First-principles data

We ran PET-OMat-S (machine-learned potential) on Sc3Ru2IrAl3 [P-62m] and found that its lowest optical phonon at the zone centre (negative if imaginary) is 103.4 cm⁻¹.
We ran r²SCAN+rVV10 on a neutral F vacancy (site 2 of 3) in MoF5 [C2/c] (36-atom cell) and found that its net spin moment of the cell is 7 μB.
When LiAg2Cl3 [I4/mmm] is calculated with r²SCAN, the volume is 20.3 Å³/atom.
We ran HSE on the RhCo4Ga5 (110) surface [P4/mmm] (thickness t = 6.1 Å) (remark: doubtful) and found that its spin polarisation near the Fermi level is -9.43 %.
We ran r²SCAN on the MgGa2Al2 (100) surface [I4/mmm] (thickness t = 10.3 Å) and found that its work function is 4.37 eV.
When Co4In4Sn2BiSb [Pm] is calculated with PET-OMat-S (machine-learned potential), the volume is 20.4 Å³/atom.
When orthorhombic perovskite KNbO3 is calculated with r²SCAN, the lattice constant a is 3.967 Å, the lattice constant b is 5.715 Å and the lattice constant c is 5.741 Å. In the lab, KNbO3 (Amm2) shows a = 3.971, b = 5.693, c = 5.713 Å (orthorhombic perovskite, ceramic, 300 K, Amm2 setting, X-ray diffraction, on the paper's own axes).
We ran r²SCAN on the Pd2CuSn4 (10-11) surface [R-3m] (thickness t = 11.0 Å) (remark: doubtful) and found that its density of states within about 0.2 eV of the Fermi level is 0.320 states/eV per atom.